DFT results

CHGNet 0.3.0 (machine-learned potential) gives CaAg2 (Imma) ((001) in-plane biaxial strain of -2%) an average volume per atom of 23 Å3/atom. Experiment gives unstrained CaAg2 (Imma) a volume of 23.05 Å³/atom (diffraction). SevenNet-l3i5 (machine-learned potential) predicts that Cr3AlN2 (P63/mmc) (remark: without LO-TO splitting) has a highest phonon wavenumber at q = 0 (without LO–TO splitting) of 504 cm^-1. PET-OMat-S (machine-learned potential) gives Mn2PdAu3 (Cmmm) (remark: doubtful: it relaxed to a cell whose proportions differ from the given one's by over 8%) a Hill-averaged shear modulus G_H of 36.68 GPa, an isotropic Young's modulus in the Voigt–Reuss–Hill (VRH) scheme of 100.3 GPa, a ν (Hill average) of 0.367, a polycrystalline longitudinal sound velocity of 3.587 km/s, a polycrystalline shear wave velocity of 1.645 km/s and a Debye temperature from elastic wave velocities of 216.9 K. MACE-MPA-0 (machine-learned potential) gives Ba2TeSe2 (I4/mmm) a frequency of the lowest Γ-point optical mode (negative values denote imaginary frequencies) of 30.04 cm^-1. r2SCAN predicts that ZrFe5B2 (Immm) (magnetic ordering: ferromagnetic) has a density of electronic states g(E) within roughly 0.2 eV on either side of the Fermi level of 0.332 states/eV per atom, a spin polarisation near the Fermi level of 3.25 % and a largest atomic spin magnetic moment of 2.443 μ_B. HSE06 predicts that ordered Na2CuP0.5Sb0.5 (Amm2) has a calculated lowest direct band-gap energy E_dir of 1.330 eV. SevenNet-l3i5 (machine-learned potential) gives La4PdAg3 (Pmm2) (remark: without LO-TO splitting) a highest phonon wavenumber at q = 0 (without LO–TO splitting) of 119 cm^-1. r2SCAN gives Cr3GaC2 (P63/mmc) a calculated electronic band gap of 0.0 eV. r2SCAN+rVV10 gives MoO3 (Cmcm) (uniaxial strain ε = +2% along [100]) an E_strain of 7.164 meV atom⁻¹ and a σ (uniaxial, tension positive) of 9.779 GPa. LDA predicts that TiIrCoCu (F-43m) has a density of electronic states g(E) within roughly 0.2 eV on either side of the Fermi level of 1.321 states/eV per atom, a ⟨v_F⟩ of 2.034 10⁵ m/s, a spin polarisation near the Fermi level of -13.77 % and a largest atomic spin magnetic moment of 0.187 μ_B. DD-r2SCANH predicts that BaAl2SnO6 (R-3) (at the lattice parameters of BaAl2PbO6) has a calculated lowest direct band-gap energy E_dir of 6.949 eV. HSE06+D3(BJ) predicts that HgF (Fm-3m) (remark: doubtful: it includes the strain energy of another functional's geometry) has an enthalpy of formation of -0.8 eV/atom. As measured, HgF (I4/mmm) has a formation enthalpy of -246.2 kJ/mol (298 K).